Calculated properties

Crystal; Symmetry; Functional; Volume [Å³/atom]; measured
VTcCl₆; P2/m; r2SCAN+U+rVV10; 21.7; -
Ag2Cu7O8; Cmm2; r2SCAN; 11.4; -
In₆RhCl₃; R3̄c; r2SCAN+rVV10; 28.5; -
KCu₂ClF₅; Ima2; r2SCAN+rVV10; 15.6; -
Ca₃Mg₃Sb₄; R3̄m; r2SCAN; 29.1; -
PrRuSi₂; P2₁/m; PBE; 18.9; volume = 18.32 Å³/atom (diffraction)
RhIrO₄; P2/c; r2SCAN; 10.4; -
Pb2(SeO4)F2; C2/c; r2SCAN+rVV10; 14.9; -
DyGaO₃; Pnma; HSE06; 10.9; -
CuMn₄Cr₃F₂₀; P1̄; r2SCAN+U; 12.7; -
Cs₂RbGdCl₆; P2₁/c; r2SCAN+rVV10; 35.7; -
Rb₂PdSb₂; Cmcm; r2SCAN; 36.2; -
BaPd₃Sn₂; P6mm; r2SCAN; 22.6; -
Li₅Nd₂Zn₃Sb₆; R3m; r2SCAN; 24.2; -
Sc₃CoAl₃Si₂; P6̄2m; r2SCAN; 16.4; -
MnVF₆; R3̄; r2SCAN+U; 13.2; -